Simulation summary

HISS gives CoSr2O3Cl (P4/nmm) (no spin) a computed band gap of 3.58 eV.
DFT-HSE06 gives Si4CSn2Ge (P1) a computed band gap of 0.00 eV.
MGGAC gives Hg2SeTe (P3m1) (on the lattice of Cd2SeTe) a computed band gap of 0.00 eV.
HSE12s gives Ga2In2AsSb3 (P3m1) a computed band gap of 0.00 eV.
DFT-HSE06 gives Ga2B2As3Sb (P3m1) (+1% biaxial strain in the (10-10) plane) a computed band gap of 0.00 eV.
DFT-HSE06 gives CsTl4H5 (R-3m) a computed band gap of 0.00 eV.
HSE06@PBE gives Zn2SSe (R3m) (at 1.5 GPa) a computed band gap of 2.61 eV.
r²SCAN0 predicts that orthorhombic bismuth selenide has a computed band gap of 2.36 eV. Measurements on Bi2Se3 (tetradymite, R-3m) find a band gap of 0.27 eV (298 K).
DFT-HSE06 predicts that In2ScBN4 (R3m) (on the lattice of In2AlBN4) has a computed band gap of 2.21 eV.
DFT-HSE06 predicts that Ge4SPoTe2 (Fmm2) has a computed band gap of 0.46 eV.
HISS gives AlFe2Hf (Fm-3m) (-1% uniaxial strain along [110]) a computed band gap of 0.00 eV.
PBEsol+DMFT predicts that hcp ruthenium (+0.8% biaxial strain in the (0001) plane) has a computed band gap of 0.00 eV. When unstrained Ru (P63/mmc) is measured, the band gap is 0 eV (a metal, no gap).
DFT (LDA) gives dimanganese boride (Mn2B) (I4/mcm) (+1.5% uniaxial strain along [100]) a computed band gap of 0.00 eV. Experimentally, unstrained Mn2B (phase not stated) has a band gap of 0 eV (a metal, no gap).
AM05 gives Sc2CdCs4Cl12 (R-3m) a computed band gap of 3.51 eV.
DFT-HSE06 predicts that GaZn2AgO4 (Ama2) has a computed band gap of 1.40 eV.
HLE17 predicts that CdPb4S2Se3 (R3m) (at 2 GPa) has a computed band gap of 1.14 eV.